| crystal | space group | case | method | remark | result | experiment |
|---|---|---|---|---|---|---|
| Ti3RuCoCu | I4/mmm, no. 139 | +1.5% biaxial strain in (001), no Poisson relaxation | PBEsol | - | density of states N(E) averaged over approximately E_F ± 0.4 eV 0.945 states/eV per atom; spin polarization near E_F 10.99 %; largest local magnetic moment (spin contribution) 0.733 μ_B; E_strained − E_unstrained 6.658 meV per atom; ⟨σ_∥⟩ (tension positive) 5.463 GPa | - |
| HfZrMoSe6 | R3, no. 146 | - | r²SCAN+D3(BJ) | - | density 6.486 g cm⁻³; nearest-neighbor distance averaged over all atoms 2.618 Å; lattice constant a 6.346 Å; lattice parameter c 18.48 Å; average nearest-neighbor distance at the 6-coordinate Mo site 2.606 Å | - |
| TaWNbC3 | P3m1 | - | PBEsol | - | density of states N(E) averaged over approximately E_F ± 0.2 eV 0.394 states/eV per atom | - |
| Ba2SrPbS4 | P2/m, no. 10 | - | PBEsol | doubtful | effective mass of electrons 0.46 m0 | - |
| Fe6CoMn2Ni3 | P4mm, no. 99 | - | MGGAC | - | computed band gap 0.00 eV | - |
| TiAl2 | Pmmn | +0.75% biaxial strain in the (001) plane | rSCAN | - | density of states N(E) averaged over approximately E_F ± 0.2 eV 0.626 states/eV per atom | - |
| Sc4S3 | Cmmm, no. 65 | (001)-plane biaxial strain: -1.5% | r2SCAN | - | lattice constant a 7.132 Å; length of lattice vector b 10.06 Å; lattice parameter c 3.683 Å; density 3.469 g cm⁻³; nearest-neighbor distance averaged over all atoms 2.523 Å; shortest S–neighbor distance in the first coordination shell 2.515 Å | - |
| Hf2ReRh | P4/mmm, no. 123 | at the lattice parameters of Hf2MnRh | r2SCAN | - | nearest-neighbor distance averaged over all atoms 2.754 Å; average nearest-neighbor distance at the 8-coordinate Re site 2.747 Å | - |
| TiSn3S2Se4Te2 | P3m1, no. 156 | at the lattice parameters of TiMo3S2Se4Te2 | SOGGA | - | computed band gap 0.00 eV | - |
| Sc5In2N7 | C2/m, no. 12 | 48% unlike-species pairs, C2/m ordering | PBEsol | - | relative energy taking the C2/m atomic ordering with 38% unlike-species pairs as zero 7.334 meV per atom | - |
| CBrN | P4/nmm, no. 129 | - | PET-OMAD-S+D3(BJ) (machine-learned potential) | - | atomic volume 21.3 A^3/atom | - |
| Ba2Pb4HfO8 | I4/mmm, no. 139 | 9 GPa | PBEsol | - | atomic volume 17.2 A^3/atom | - |
| NaAgZnSnS4 | I-4, no. 82 | (100)-plane biaxial strain: +2% | PET-OMAD-S (machine-learned potential) | - | E_strained − E_unstrained 2.312 meV per atom; ⟨σ_∥⟩ (tension positive) 0.749 GPa | - |
| AgCdInSe3 | Cc, no. 9 | - | HSE06 | - | formation energy -0.61 eV per atom | - |
| silicon disulfide | P2_1/c, no. 14 | at the lattice parameters of GeS2 | HSE06 | - | computed band gap 3.92 eV | - |
| Hf2MnNi3 | R-3m, no. 166 | parallel magnetic moments | LDA | - | density of states N(E) averaged over approximately E_F ± 0.4 eV 0.981 states/eV per atom; spin polarization near E_F -19.62 %; largest local magnetic moment (spin contribution) 1.726 μ_B | - |
| Sr2Zn2As3 | C2/m, no. 12 | (001)-plane biaxial strain: -3.6% | N12 | - | atomic volume 22.1 A^3/atom | unstrained Sr2Zn2As3 (C2/m): volume 23.86 Å³/atom (173 K, diffraction) |
| TiRu6Ge6 | P6/mmm | on the lattice of TiCo6Ge6 | PBEsol | - | density of states N(E) averaged over approximately E_F ± 0.4 eV 0.819 states/eV per atom; spin polarization near E_F 0.68 %; largest local magnetic moment (spin contribution) 0.499 μ_B | - |
| TiCoNi2Al4 | P4/mmm, no. 123 | - | r2SCAN | - | computed band gap 0.00 eV | - |
| HfNi2Zn | P4/mmm, no. 123 | - | rVV10 | without LO-TO splitting | highest-frequency Γ mode without LO–TO splitting 205 cm⁻¹ | - |
| TiMo3 | Fm-3m | - | EAM (force field) | - | arithmetic mean of the Voigt and Reuss shear moduli 100.7 GPa; E_Hill 260.2 GPa; elastic stiffness coefficient c11 335.0 GPa; elastic stiffness coefficient c12 146.0 GPa; elastic stiffness coefficient c44 105.0 GPa; Poisson's ratio ν_H in the Hill approximation 0.292 | - |
| Lu3O | R-3c, no. 167 | - | MACE-MPA-0 (machine-learned potential) | - | softest optical mode frequency at q = 0 (negative if unstable) 69.26 cm⁻¹ | - |
| W8Pt | I4/mmm | - | r2SCAN | - | density 19.23 g cm⁻³; nearest-neighbor distance averaged over all atoms 2.717 Å; lattice constant a 9.444 Å; lattice parameter c 3.226 Å; first-shell ⟨d⟩ at the W site 2.860 Å | - |
| CaIn2Se4 | P-42m, no. 111 | - | HSE06 | - | elastic stiffness coefficient c33 37.37 GPa; elastic stiffness coefficient c44 5.79 GPa; Poisson's ratio ν_H in the Hill approximation 0.366 | - |